Calculated properties

When KMnF3 (Pm-3m) is measured, the volume is 14.65 Å³/atom (293 K, diffraction). Within DFT (PBEsol), cubic perovskite potassium manganese fluoride (space group Pm-3m) (ferromagnetic (110) planes stacked antiferromagnetically) is found to have a volume of 14.5 Å³/atom. h-zirconium ruthenium phosphide was studied in DFT (PBEsol), where its density of states within about 0.2 eV of the Fermi level equals 0.629 states/eV per atom. SiGe (space group Cm) (-1.6% biaxial strain in the (001) plane) was studied in Tersoff (force field), where its volume equals 20.8 Å³/atom. Within PET-MAD-S 1.6 (machine-learned potential), IrWO$_5$ (space group Amm2) (-2% uniaxial deformation along [010]) is found to have an energy relative to the unstrained cell of 6.050 meV/atom and a uniaxial stress, positive in tension of -7.509 GPa. Experimentally, unstrained Si3N4 (P31c) has an optical gap of 5.6 eV (powder, diffuse reflectance edge). alpha-silicon nitride (biaxially strained by -2.4% in the (10-10) plane, cell otherwise fixed) was studied in HSE06@PBE, where its calculated smallest direct gap equals 6.045 eV. In the lab, unstrained TiO2 (phase not stated) shows a band gap of 3.0 eV (298 K). titanium dioxide (space group Fd-3m) (-2.4% uniaxial deformation along [001]) was studied in DFT-LDA, where its calculated band gap equals 3.16 eV. Within DFT-LDA, PTO (space group Amm2) is found to have a calculated band gap of 2.14 eV. Within DFT-LDA, Cd$_4$Te$_3$Se (space group P-43m) (-3% biaxial strain parallel to (111)) is found to have a lattice constant a of 6.257 Å, a density of 6.193 g/cm³, a mean distance to the nearest neighbour of 2.659 Å, a shortest distance from Se to its first shell of neighbours of 2.612 Å, a longest distance from Se to its first shell of neighbours of 2.613 Å and a strain normal to the (111) plane of 2.707 %. MgZn$_5$O$_6$ (space group Cm) (+0.8% biaxial strain parallel to (001)) was studied in DFT-LDA, where its calculated smallest direct gap equals 1.029 eV. SnGe2Si7 (space group R3m) was studied in revPBE (remark: doubtful: it includes the strain energy of another functional's geometry), where its formation energy equals 0.09 eV/atom. BiSb$_3$S$_2$Te$_4$ (space group R3m) was studied in PBE+D3(BJ), where its formation energy equals -0.19 eV/atom. Within DFT (PBE), ZnSnPbCl6 (space group P312) (constrained to the CdSnPbCl6 lattice) is found to have an electron effective mass of 0.34 m_e. Within DFT (PBEsol), WC-type molybdenum mononitride is found to have a density of states within about 0.2 eV of the Fermi level of 0.554 states/eV per atom and a mean Fermi velocity of 6.189 10⁵ m/s. Ta$_3$WMo$_4$N$_4$ (space group P4mm) (-1.5% biaxial strain parallel to (001)) was studied in PET-MAD-S 1.6 (machine-learned potential), where its energy relative to the unstrained cell equals 10.25 meV/atom and its mean in-plane stress, positive in tension equals -9.237 GPa. InSbSe$_2$Te (space group R3m) was studied in PBE+D3(BJ) (remark: without LO-TO splitting), where its highest zone-center phonon equals 189 cm-1. Within DFT (PBEsol), SnGe2SiO8 (space group C2) is found to have a shortest distance from Ge to its first shell of neighbours of 1.744 Å and a longest distance from Ge to its first shell of neighbours of 1.758 Å. Within RPBE, Al$_2$AsSb (space group P3m1) is found to have a volume of 27.4 Å³/atom. Within SCAN, ScGaN$_2$ (space group P3m1) is found to have an electron effective mass of 0.22 m_e. PtCrO$_2$ (space group C2/m) (-3% uniaxial deformation along [001]) was studied in DFT (PBE), where its magnetic moment equals 0.00 μB/atom. Within DFT (PBEsol), A15 Cr$_3$Ge is found to have a volume of 11.6 Å³/atom. CaTi$_4$Se$_8$ (space group R-3m) (using the CaTi$_4$S$_8$ cell parameters) was studied in DFT (PBE), where its mean distance to the nearest neighbour equals 2.523 Å and its mean distance from the Se site to its 3 nearest neighbours equals 2.533 Å. As measured, Co2SiO4 (orthorhombic, Pnma) has an ordered moment of 3.3 μB (for Co, 4.2 K). cobalt orthosilicate (space group Fd-3m) was studied in DFT-LDA, where its density of states within about 0.4 eV of the Fermi level equals 0.602 states/eV per atom, its spin polarisation near the Fermi level equals -95.62 % and its largest spin moment on one atom equals 2.556 μB. Within DFT (PBE), Li$_2$PbTiO$_4$ (space group I-4m2) (at 4 GPa) (remark: doubtful: the gap is so narrow that the bands may be inverted) is found to have a hole mass (harmonic mean over directions) of 0.691 m_e. MgLa$_2$S$_4$ (space group Fd-3m) (at 1.5 GPa) was studied in HSE06@PBE, where its calculated band gap equals 2.55 eV.